First-principles data

HSE06 run on CaAl2Ge2O8 in P-3 finished: mean atomic volume = 14 Å^3/atom
r2SCAN run on InSbO4 in P2/c finished: mean atomic volume = 12 Å^3/atom
r2SCANh run on barite-type barium manganate finished: mean atomic volume = 15 Å^3/atom [expt.: volume 15.10 Å³/atom (diffraction)]
r2SCAN run on zircon (ZrSiO₄) finished: mean atomic volume = 11 Å^3/atom [expt.: volume 10.94 Å³/atom (diffraction)]
r2SCANh run on ordered Hg₀.₅Cd₀.₅O in C2/m, no. 12 finished: mean atomic volume = 16 Å^3/atom [expt.: volume 15.04 Å³/atom (diffraction)]
r2SCAN run on zincblende magnesium telluride finished: mean atomic volume = 34 Å^3/atom [expt.: MgTe (P63mc): volume 32.42 Å³/atom (diffraction)]
r2SCAN run on Y₄CS₃ in I4/mmm, no. 139 finished: mean atomic volume = 20 Å^3/atom
HSEsol run on scheelite-type zirconium germanate finished: mean atomic volume = 10 Å^3/atom [expt.: volume 10.41 Å³/atom (diffraction)]
r2SCAN run on CaScNi in Cmcm finished: mean atomic volume = 24 Å^3/atom
r2SCAN run on Zr4ON in I41md finished: mean atomic volume = 16 Å^3/atom
r2SCAN+rVV10 run on AgAl₅Se₈ in P4̄2m, no. 111 finished: mean atomic volume = 24 Å^3/atom
r2SCAN+rVV10 run on ThSi2-type yttrium disilicide in I4₁/amd, no. 141 finished: mean atomic volume = 19 Å^3/atom [expt.: YSi2 (P6/mmm): volume 17.71 Å³/atom (diffraction)]
r2SCANh run on NaCu₁₅Mo₈O₃₂ in C2, no. 5 finished: mean atomic volume = 14 Å^3/atom
r2SCAN run on PbHo₂Te₄ in P2/m, no. 10 finished: mean atomic volume = 36 Å^3/atom
r2SCAN+rVV10 run on AlSiTe3 in P-31m finished: mean atomic volume = 29 Å^3/atom
r2SCAN+U run on Mg₄Mn₅Te₃O₁₈ in C2/c, no. 15 finished: mean atomic volume = 12 Å^3/atom
r2SCANh run on NaLi₁₅Ta₁₆O₄₈ in P1̄, no. 2 finished: mean atomic volume = 11 Å^3/atom
r2SCAN run on TiCu₃Zn in Cmcm, no. 63 finished: mean atomic volume = 13 Å^3/atom
r2SCAN run on HfNbB2 in Amm2 finished: mean atomic volume = 12 Å^3/atom
r2SCAN run on TaWSi in Pnma, no. 62 finished: mean atomic volume = 15 Å^3/atom
r2SCAN+rVV10 run on ScSbTe₃ in P2₁/m, no. 11 finished: mean atomic volume = 32 Å^3/atom
r2SCAN+rVV10 run on Ag₂ZnSiTe₄ in I4̄, no. 82 finished: mean atomic volume = 29 Å^3/atom
r2SCAN run on weberite-type Sm₃NbO₇ in Cmcm, no. 63 finished: mean atomic volume = 14 Å^3/atom
r2SCAN+rVV10 run on La₂PbTe in P4/mmm, no. 123 finished: mean atomic volume = 35 Å^3/atom